{"formula": "tetragonal Ba₂SrTi₂O₇", "sg": "I4/mmm, #139", "xc": "G₀W₀@r2SCAN", "calculated fundamental band gap from G₀W₀ [eV]": 3.77}
{"formula": "monoclinic NaBiO₂", "sg": "C2/c, #15", "xc": "G₀W₀@r2SCAN", "calculated fundamental band gap from G₀W₀ [eV]": 2.40}
{"formula": "orthorhombic Ca₃VN₃", "sg": "Cmcm, #63", "case": "atoms: as cut", "xc": "G₀W₀@r2SCAN", "calculated fundamental band gap from G₀W₀ [eV]": 1.67}
{"formula": "trigonal MoSeS", "sg": "P3̄m1, #164", "xc": "G₀W₀@r2SCAN", "calculated fundamental band gap from G₀W₀ [eV]": 1.21, "observed": "MoSeS (P3m1): optical gap 1.68 eV (film, 1 layer, photoluminescence)"}
{"formula": "trigonal Mo₂SeS₃", "sg": "P3m1, #156", "xc": "G₀W₀@r2SCAN", "calculated fundamental band gap from G₀W₀ [eV]": 1.16, "observed": "Mo2SeS3 (alloy, P63/mmc): optical gap 1.79 eV (1 layer, photoluminescence)"}
{"formula": "orthorhombic BiSb₃S₆", "sg": "Pmc2₁, #26", "xc": "G₀W₀@r2SCAN", "calculated fundamental band gap from G₀W₀ [eV]": 1.84}
{"formula": "cubic Ga₇AlAs₈", "sg": "F4̄3m, #216", "xc": "G₀W₀@r2SCAN", "calculated fundamental band gap from G₀W₀ [eV]": 1.68}
{"formula": "cubic Sn₆SiO₈", "sg": "F4̄3m, #216", "xc": "G₀W₀@r2SCAN", "calculated fundamental band gap from G₀W₀ [eV]": 2.72}
{"formula": "tetragonal TlInTe2", "sg": "I4/mcm", "xc": "G₀W₀@r2SCAN", "calculated fundamental band gap from G₀W₀ [eV]": 1.18, "observed": "band gap 0.86 eV (indirect)"}
{"formula": "cubic CdZn₃Te₄", "sg": "P4̄3m, #215", "xc": "G₀W₀@r2SCAN", "calculated fundamental band gap from G₀W₀ [eV]": 2.28}
{"formula": "Hf3ZrO8", "sg": "P1", "xc": "G₀W₀@r2SCAN", "calculated fundamental band gap from G₀W₀ [eV]": 6.22}
{"formula": "orthorhombic Cd₂OS", "sg": "Pna2₁, #33", "xc": "G₀W₀@r2SCAN", "calculated fundamental band gap from G₀W₀ [eV]": 1.71}